DFT results

ordered W₀.₇₅Mo₀.₂₅ (Cmmm)
functional: r²SCAN+D3(BJ)-ATM
mean atomic volume: 15.7 Å³/atom

AlCGaY₂ (P4/mmm)
functional: DFT (PBEsol)
mean atomic volume: 18.8 Å³/atom

Cd4SSe3 (P-4m2)
functional: DFT (PBEsol)
mean atomic volume: 27.2 Å³/atom

ordered In₀.₂₅Al₀.₇₅Sb (P4̄3m), at 1 GPa
functional: DFT (PBEsol)
mean atomic volume: 30.0 Å³/atom

BiNbTiV (I4/mmm)
functional: DFT (r2SCAN)
mean atomic volume: 18.2 Å³/atom

CGe₂Sn (Pmm2)
functional: hybrid DFT (HSE06)
mean atomic volume: 19.0 Å³/atom

V4GaSnC2 (P-6m2)
functional: DFT (PBEsol)
mean atomic volume: 12.3 Å³/atom

Ga4AsBi3 (I-42m)
functional: hybrid DFT (HSE06)
mean atomic volume: 29.5 Å³/atom

ordered Mg₀.₂₅Zn₀.₇₅Se₀.₇₅Te₀.₂₅ (Cm)
functional: DFT (PBEsol)
mean atomic volume: 24.7 Å³/atom

CuAgHgSnSe2Te2 (C2)
functional: SOGGA
mean atomic volume: 28.0 Å³/atom

Cu₃Mo₃Ru₂ (P4̄m2)
functional: WC
mean atomic volume: 13.6 Å³/atom

silver gallium oxide (AgGaO₂) (I4̄2d), +1.2% uniaxial strain along [110]
functional: DFT (r2SCAN)
mean atomic volume: 13.5 Å³/atom
measured: unstrained AgGaO2 (Pna21): volume = 13.59 Å³/atom (293 K, diffraction)